First-principles data

Hf4SSe5Te2 (P3m1, no. 156), on the lattice of Pt4SSe5Te2 / PBE+D3(BJ) / density of states within about 0.4 eV of the Fermi level: 0.251 states/eV per atom
Ti4S4SeTe3 (Pm, no. 6) / optB88-vdW / density of states within about 0.4 eV of the Fermi level: 0.534 states/eV per atom
WMoTe4 (Pm, no. 6) / rev-vdW-DF2 / density of states within about 0.4 eV of the Fermi level: 0.316 states/eV per atom
Sr3Fe2O5Cl2 (I4/mmm, no. 139), on the lattice of Sr3Fe2O5Br2 / DFT (PBE) / density of states within about 0.4 eV of the Fermi level: 0.277 states/eV per atom / spin polarisation near the Fermi level: -30.74 % / largest spin moment on one atom: 3.660 μB [measured: Sr3Fe2O5Cl2 (I4/mmm): ordered moment = 4.4 μB (for Fe, at a low temperature, by neutron diffraction, on a powder)]
HfZrNb2O8 (P2, no. 3), on the lattice of HfZrTi2O8 / TPSS (remark: doubtful) / density of states within about 0.4 eV of the Fermi level: 0.497 states/eV per atom
HfTa2Nb2C5 (P1), Cm order / AM05 / density of states within about 0.4 eV of the Fermi level: 0.310 states/eV per atom
IrFe (R-3m, no. 166) / DFT (PBE) / density of states within about 0.4 eV of the Fermi level: 0.924 states/eV per atom / largest spin moment on one atom: 2.360 μB
HfWS2Se2 (P3m1, no. 156) / optB88-vdW / density of states within about 0.4 eV of the Fermi level: 0.183 states/eV per atom
Hf5Se7Te3 (P3m1), +1.12% shear strain between [11-20] and [0001] / PBE+D3(BJ) / density of states within about 0.4 eV of the Fermi level: 0.189 states/eV per atom / energy relative to the unstrained cell: 0.154 meV/atom / shear stress: 0.179 GPa
Co8Si3Ge (Pm, no. 6), spins alternating (010) planes / DFT (LDA) / density of states within about 0.4 eV of the Fermi level: 1.077 states/eV per atom / largest spin moment on one atom: 0.002 μB
ThCoAl4 (Cmcm, no. 63) / AM05 / density of states within about 0.4 eV of the Fermi level: 0.416 states/eV per atom
TaNb3C4 (Pmm2, no. 25), +2.4% biaxial strain in the (100) plane / DFT (r2SCAN) / density of states within about 0.4 eV of the Fermi level: 0.221 states/eV per atom
BaSrHg10 (P6/mmm, no. 191) / DFT (PBEsol) / density of states within about 0.4 eV of the Fermi level: 0.422 states/eV per atom
VW2MoS8 (P3m1, no. 156), on the lattice of TaW2MoS8 / TPSS / density of states within about 0.4 eV of the Fermi level: 0.139 states/eV per atom / spin polarisation near the Fermi level: -28.76 % / largest spin moment on one atom: 0.790 μB
GaVC2 (P3m1, no. 156), +2% biaxial strain in the (0001) plane, other dimensions held / DFT (PBE) (remark: doubtful: the average over energy may be far from the value at the Fermi level itself, and can even change the other way) / density of states within about 0.4 eV of the Fermi level: 0.362 states/eV per atom
Pb5Ge2Si5 (P3m1, no. 156) / DFT (PBEsol) / density of states within about 0.4 eV of the Fermi level: 0.334 states/eV per atom
Sr5Si3 (I4/mcm, no. 140), +1.5% biaxial strain in the (001) plane / DFT (PBE) (remark: doubtful) / density of states within about 0.4 eV of the Fermi level: 0.491 states/eV per atom
MoSi2C3 (P3m1, no. 156) / PW91 / density of states within about 0.4 eV of the Fermi level: 0.274 states/eV per atom
W3ReSe6Te2 (Pmm2, no. 25) / DFT (LDA) / density of states within about 0.4 eV of the Fermi level: 0.231 states/eV per atom
CrGa4 (Im-3m, no. 229) / DFT (r2SCAN) / density of states within about 0.4 eV of the Fermi level: 0.131 states/eV per atom
HfZrTiN3 (C2/m), +0.5% biaxial strain in the (001) plane / TPSS / density of states within about 0.4 eV of the Fermi level: 0.319 states/eV per atom
As, 2D slab / PBEsol+D3(BJ) (remark: doubtful: it relaxed to a cell whose proportions differ from the given one's by over 8%) / density of states within about 0.4 eV of the Fermi level: 0.102 states/eV per atom
ScBAs2 (Cm) / DFT (r2SCAN) / density of states within about 0.4 eV of the Fermi level: 0.222 states/eV per atom
CoNiSi4 (P4/nmm, no. 129), +5.4% shear strain between [001] and [100] / DFT (PBE) / density of states within about 0.4 eV of the Fermi level: 0.208 states/eV per atom / energy relative to the unstrained cell: 11.67 meV/atom / shear stress: 5.032 GPa
CuMn2S4 (Fd-3m, no. 227), at 1.5 GPa / AM05 / density of states within about 0.4 eV of the Fermi level: 0.644 states/eV per atom / spin polarisation near the Fermi level: -16.93 % / largest spin moment on one atom: 2.821 μB
IrV3O8 (C2/m, no. 12) / DFT (r2SCAN) / density of states within about 0.4 eV of the Fermi level: 0.363 states/eV per atom / spin polarisation near the Fermi level: 87.23 % / largest spin moment on one atom: 0.751 μB
NbZrGe2O8 (I-4m2, no. 119) / DFT (PBEsol) / density of states within about 0.4 eV of the Fermi level: 0.302 states/eV per atom
TaVSi4 (P2) / DFT (PBEsol) / density of states within about 0.4 eV of the Fermi level: 0.376 states/eV per atom
InAl5N5Sb (P3m1) / DFT (LDA) / density of states within about 0.4 eV of the Fermi level: 0.129 states/eV per atom
TaSi5C6 (P3m1, no. 156) / DFT (PBEsol) / density of states within about 0.4 eV of the Fermi level: 0.180 states/eV per atom
HfZrV2Si2Ge2 (Pmm2, no. 25) / DFT (PBEsol) / density of states within about 0.4 eV of the Fermi level: 0.797 states/eV per atom
NbW2MoS8 (P3m1, no. 156), -1% biaxial strain in the (0001) plane / rev-vdW-DF2 / density of states within about 0.4 eV of the Fermi level: 0.207 states/eV per atom / energy relative to the unstrained cell: 3.363 meV/atom / mean in-plane stress, positive in tension: -2.808 GPa